| crystal | symmetry | system | experiment | method | remark | result |
|---|---|---|---|---|---|---|
| Ge3MoSi5W3 | P4mm | (001)-plane biaxial strain: +1.2% | - | GGA-PBEsol | - | density of states within about 0.4 eV of the Fermi level 0.161 states/eV per atom; energy relative to the unstrained cell 5.611 meV/atom; mean in-plane stress, positive in tension 5.445 GPa |
| Ba2HfO6Ti | Pmm2 | at a pressure of 3 GPa | - | GGA-PBE | - | calculated smallest direct gap 2.730 eV |
| ordered Sc0.5In0.5N | C2/m | - | - | PET-MAD-S 1.6 (machine-learned potential) | - | lowest optical phonon at the zone centre (negative if imaginary) 120.3 cm⁻¹ |
| Bi2GaInS6 | P-6m2 | +3% uniaxial strain along [0001] | - | HSE06@PBE | - | calculated band gap 1.1 eV |
| AlN2Y | R-3m | - | - | GGA-PBE | - | volume 12 Å³ per atom |
| 2H-cadmium iodide | - | - | shear modulus 8.51 GPa (CdI2 type, 298 K, Hill average from single-crystal constants, Brillouin scattering) | r²SCAN+rVV10 | - | shear modulus (Hill average) 9.18 GPa; Young's modulus (Hill average) 23.65 GPa; energy relative to the R-3m structure 0.15 meV/atom |
| BiBr4Cu | R-3m | - | - | GGA-PBE | - | calculated band gap 0.7 eV |
| AuMgPbY | F-43m | (001)-plane biaxial strain: -1% | - | AM05 | - | calculated band gap 0.0 eV |
| Ag9InSnSb | P4mm | +1.6% uniaxial strain along [110] | - | GGA-PBE | - | volume 20 Å³ per atom |
| PZT 50/50 (Pb2ZrTiO6) | R3m | - | - | WC | - | formation energy -2.6 eV per atom |
| As2K3Mn | Ibam | - | - | GGA-PBE | - | volume 33 Å³ per atom |
| CdMg2S3SeZn | Cm | - | - | LDA | - | volume 23 Å³ per atom |
| In2Ga2AlN5 | Imm2 | +2% biaxial strain in the (001) plane | - | HSE06@PBE | - | calculated smallest direct gap 1.956 eV |
| CPH6F | - | nanosheet | - | HSE06@PBE | - | calculated band gap 5.6 eV |
| ordered Sn0.5Ge0.5 | P6_3mc | - | - | r²SCAN | - | volume 29 Å³ per atom |
| Pb2AlNbO6 | P4/mmm | - | - | GGA-PBEsol | - | volume 12 Å³ per atom |
| Se8TiVW2 | Cmm2 | - | - | LAK | doubtful: it includes the strain energy of another functional's geometry | formation energy -0.4 eV per atom |
| Ti2GeO6 | C222 | - | - | GGA-PBEsol | without LO-TO splitting | highest zone-center phonon 994 cm⁻¹ |
| InBNP | P3m1 | -2.4% biaxial strain in the (0001) plane | - | HSE06 | - | calculated smallest direct gap 0.593 eV |
| CuPt-ordered In0.5Ga0.5As | - | - | - | GGA-PBE | - | bulk modulus 53 GPa |
| alpha-quartz SiO2 | P3221 | - | volume 13.03 Å³/atom (diffraction) | PET-MAD-S 1.6 (machine-learned potential) | - | volume 13 Å³ per atom |
| ClCuINa | R3m | at a pressure of 2 GPa | - | r²SCANh | - | calculated smallest direct gap 2.905 eV |
| SeTa3Te7W | Pm | - | - | r²SCAN+rVV10 | - | volume 26 Å³ per atom |
| ordered PbTe0.25Se0.75 | Pm-3m | -3.6% [111] uniaxial strain | - | optB86b-vdW | - | lowest optical phonon at the zone centre (negative if imaginary) 12.39 cm⁻¹ |